NiSc$_{2}$O$_{4}$ (space group Pnma) was studied in r2SCAN+U, where its mass density equals 4.81 g cm⁻³ and its energy relative to competing phases equals 143 meV per atom.
HgMnS2 (space group I-42d) was studied in r2SCAN, where its G-modulus equals 16 GPa and its Young's modulus of elasticity equals 44 GPa.
Pd$_{2}$SnS$_{12}$ (space group P$\bar{1}$) was studied in r2SCAN+rVV10, where its V/N equals 23 Å³ per atom.
Within r2SCAN+rVV10, Ba$_{2}$SrPb$_{2}$Sn$_{4}$ (space group P$\bar{3}$m1) is found to have a mass density of 6.61 g cm⁻³, an energy relative to competing phases of 21 meV per atom, a cohesive energy of 3.59 eV atom⁻¹ and a DOS at E$_{F}$ of 0.04 per eV per atom.
BaFe$_{2}$O$_{3}$(OH)$_{2}$·9H$_{2}$O (space group P$\bar{1}$) was studied in r2SCAN+U+rVV10, where its K$_{0}$ equals 28 GPa.
B2 FeCo (space group Pm$\bar{3}$m) (double counting: fixed, bands: r2scan, kelvin: 600) was studied in r2SCAN+DMFT at 600 K with a fixed double counting, where its magnetic-ion contribution to the states at the poorer edge of the DMFT gap (0 if there is no gap or a wide band sets it) equals 0.00 % and its average long-lived magnetic moment of the Fe atoms from DMFT equals 2.37 μB.
When Pr2Co2Al (Immm) is measured, the volume is 20.26 Å³/atom (diffraction). Within r2SCAN, Pr2Co2Al (space group Immm) is found to have a V/N of 21 Å³ per atom.
Within r2SCAN+U, GaAlTiO5 (space group P2/c) (no spin) is found to have a mass density of 4.86 g cm⁻³.
Within r2SCAN, Nb3CrFe2C (space group Fd-3m) is found to have a net spin moment of 0.6 μB per atom.
Within r2SCAN+U, Cu2Ni3O5 (space group C2/m) is found to have a K$_{0}$ of 187 GPa.
Within r2SCAN+U, SrCuMn$_{2}$O$_{5}$ (space group Pbcn) is found to have a mass density of 5.54 g cm⁻³ and an energy relative to competing phases of 54 meV per atom.
Within r2SCAN+rVV10, Ti$_{4}$Te$_{5}$ (space group C2/m) (treated as non-magnetic) is found to have a mass density of 6.52 g cm⁻³, a cohesive energy of 4.38 eV atom⁻¹ and a DOS at E$_{F}$ of 0.856 per eV per atom.